1. Cd2SnS2Se in I4mm, Ga substituting for Sn, 1 in 5: DFT (PBEsol) lattice parameter a 3.917 angstrom, c-axis length 16.79 angstrom, ⟨dNN⟩ (dopant site, 6-fold coordination) 2.569 angstrom, relative change in volume per atom -1.620 %
2. Ti4HfN5 in I4/m, #87, neutral vacancy on the N sublattice (next to 1 Hf and 5 Ti), 30-atom supercell, elemental reference states: DFT (PBE) defect formation enthalpy ΔHf 2.72 eV
3. TiO2 in Pnma, (010) surface, 7.5 Å film: HSE03 theoretical smallest valence-to-conduction band gap at the same k-point 4.481 eV; vs experimental value: bulk TiO2 (anatase, I41/amd): smallest direct gap = 3.98 eV (experiment quoted from earlier work)
4. beta-Si3N4, Ge-for-Si substitution, 1/12 substitution: DFT (PBE) lattice parameter a 7.695 angstrom, c-axis length 2.940 angstrom, ⟨dNN⟩ (dopant site, 4-fold coordination) 1.836 angstrom, relative change in volume per atom 1.494 %
5. KMg2Zn2AsO3 in Amm2: DFT-LDA (remark: doubtful: it includes the strain energy of another functional's geometry) E_f -1.50 eV per atom
6. K3Ta2NbO9 in P4/mmm, neutral O vacancy (site 1 of 4), 30-atom cell, from the pure elements: DFT (PBEsol) defect formation enthalpy ΔHf 6.06 eV
7. Zn2SSe in R3m, #160, (11-20) surface plane, slab thickness = 7.9 Å: revPBE+D3(BJ) CBM depth below vacuum 3.60 eV
8. MoWN2 in P3m1, #156, (11-20) surface plane, slab thickness = 8.7 Å: DFT (PBEsol) γ_surf 1.54 J/m²
9. PbSnS2 in P4/mmm, #123, (110) surface plane, slab thickness = 8.7 Å: DFT (PBE) theoretical band gap 0.22 eV; vs experimental value: bulk PbSnS2 (Pnma): optical gap = 1.05 eV
10. Ga2InAl3P3As3 in Cm, #8: HSE06@PBE theoretical band gap 2.09 eV
11. SnSi in Cmc21: optB88-vdW mixing energy relative to Si and Sn in the P63/mmc structure 165.1 meV per atom
12. VTa2C3 in Immm, #71, (100) surface plane, slab thickness = 9.2 Å: DFT (r2SCAN) work function 4.01 eV